Within r²SCAN, Li3VF7 (R3m) is found to have a net magnetization of 0.09 Bohr magnetons per atom.

HfZr2Al2N5 (R-3m) was studied in PET-MAD-S 1.6 (machine-learned potential), where its E_form equals -1.61 eV atom⁻¹.

In experiments on ScN (Fm-3m), the formation enthalpy is -75 kcal/mol (298 K). Within DFT-LDA, h-scandium(III) nitride (P6_3/mmc) (remark: doubtful: it includes the strain energy of another functional's geometry) is found to have an E_form of -2.17 eV atom⁻¹.

As measured, unstrained PbO2 (P42/mnm) has a highest zone-centre phonon of 653 cm⁻¹ (Raman). β-plumbic oxide (under uniaxial strain of -2% in the [001] direction) was studied in GGA-PBE (remark: without LO-TO splitting), where its highest Γ-point phonon frequency equals 583 cm^-1.